Simulation summary

r²SCAN+U ΔSCF, scaled to measurement predicts that Lu5N17Si9 in No. 111 (remark: in a strongly distorted host) has an estimated energy of the first Ce³⁺ 4f–5d absorption band of 2.21 eV. r²SCAN+U ΔSCF, scaled to measurement predicts that Gd3Al5O12 (gadolinium aluminum garnet) in No. 230 has an estimated energy of the first Ce³⁺ 4f–5d absorption band of 2.50 eV. PBEsol ΔSCF, scaled to measurement predicts that AlCaGeLaN4 in No. 4 has an estimated energy of the first Ce³⁺ 4f–5d absorption band of 2.38 eV. r²SCAN+U ΔSCF, scaled to measurement predicts that γ-Ca2SiO4 in Pnma has an estimated energy of the first Ce³⁺ 4f–5d absorption band of 2.63 eV. r²SCAN+U ΔSCF, scaled to measurement predicts that strontium yttrium aluminum oxide (SrYAl3O7) in No. 35 (site: Sr) has an estimated energy of the first Ce³⁺ 4f–5d absorption band of 3.56 eV. r²SCAN+U ΔSCF, scaled to measurement gives LiYH4 in P-42c (remark: in a strongly distorted host) an estimated energy of the first Ce³⁺ 4f–5d absorption band of 1.89 eV. PBEsol ΔSCF, scaled to measurement gives benitoite-type BaO9Si4 an estimated energy of the first Ce³⁺ 4f–5d absorption band of 3.76 eV. r²SCAN+U ΔSCF, scaled to measurement predicts that La3ScO6 in R-3 has an estimated energy of the first Ce³⁺ 4f–5d absorption band of 3.03 eV. PBEsol ΔSCF, scaled to measurement gives strontium calcium aluminum nitride (SrCa2Al2N4) in No. 9 an estimated energy of the first Ce³⁺ 4f–5d absorption band of 1.95 eV. r²SCAN+U ΔSCF, scaled to measurement predicts that strontium yttrium scandium oxide (Sr3YScO6) in No. 167 has an estimated energy of the first Ce³⁺ 4f–5d absorption band of 2.05 eV. r²SCAN+U ΔSCF, scaled to measurement gives CaMg2N2 (calcium magnesium nitride) in No. 164 an estimated energy of the first Ce³⁺ 4f–5d absorption band of 1.90 eV. r²SCAN+U ΔSCF, scaled to measurement gives Ba3CaMgN6Si2 in No. 9 an estimated energy of the first Ce³⁺ 4f–5d absorption band of 1.60 eV. r²SCAN+U ΔSCF, scaled to measurement gives LuHO (lutetium oxyhydride) in No. 216 an estimated energy of the first Ce³⁺ 4f–5d absorption band of 2.37 eV. r²SCAN+U ΔSCF, scaled to measurement gives sodium yttrium fluoride (NaY2F7) in No. 166 an estimated energy of the first Ce³⁺ 4f–5d absorption band of 4.15 eV. r²SCAN+U ΔSCF, scaled to measurement predicts that Ga2Lu2OS6Sr in No. 149 (remark: in a strongly distorted host) has an estimated energy of the first Ce³⁺ 4f–5d absorption band of 2.37 eV. PBEsol ΔSCF, scaled to measurement gives Rb3GdMgHfO6 in P-6c2 an estimated energy of the first Ce³⁺ 4f–5d absorption band of 2.23 eV.